Relaxed structures from a DFT study of 2H-WS2 (P63/mmc) with Sb on 6.25% of the S sites (2.3×10²¹ cm⁻³); bulk layered crystal, periodic array of neutral dopants, at the undoped r2SCAN+rVV10 lattice

They can include metastable forms, forms that only their symmetry keeps from distorting, and reference structures, such as a clean host or a free molecule. Many lattices were held, and may come from another functional.

A doped cell (W8SbS15), relaxed in r2SCAN+rVV10 on the undoped crystal's lattice:
{"group": "P3m1", "cell": {"a": 6.341, "c": 12.494}, "sites": [["S", "1a", 0, 0, 0.1194], ["S", "1b", "1/3", "2/3", 0.6302], ["S", "1b", "1/3", "2/3", 0.8812], ["S", "3d", 0.0005, 0.5003, 0.3676], ["S", "3d", 0.0012, 0.5006, 0.1179], ["S", "3d", 0.3329, 0.1664, 0.8811], ["S", "3d", 0.3351, 0.1675, 0.631], ["Sb", "1a", 0, 0, 0.4074], ["W", "1a", 0, 0, 0.7555], ["W", "1b", "1/3", "2/3", 0.2431], ["W", "3d", 0.0004, 0.5002, 0.7562], ["W", "3d", 0.3328, 0.1664, 0.2424]]}

A doped cell (W8SbS15, net moment 0.6 μB), relaxed in r2SCAN+rVV10 on the undoped crystal's lattice:
{"group": "P3m1", "cell": {"a": 6.341, "c": 12.494}, "sites": [["S", "1a", 0, 0, 0.1191], ["S", "1b", "1/3", "2/3", 0.6294], ["S", "1b", "1/3", "2/3", 0.8803], ["S", "3d", 0.0005, 0.5002, 0.3669], ["S", "3d", 0.0014, 0.5007, 0.1172], ["S", "3d", 0.3328, 0.1664, 0.8802], ["S", "3d", 0.335, 0.1675, 0.6301], ["Sb", "1a", 0, 0, 0.4062], ["W", "1a", 0, 0, 0.7546], ["W", "1b", "1/3", "2/3", 0.2424], ["W", "3d", 0.0003, 0.5002, 0.7553], ["W", "3d", 0.3332, 0.1666, 0.2417]]}
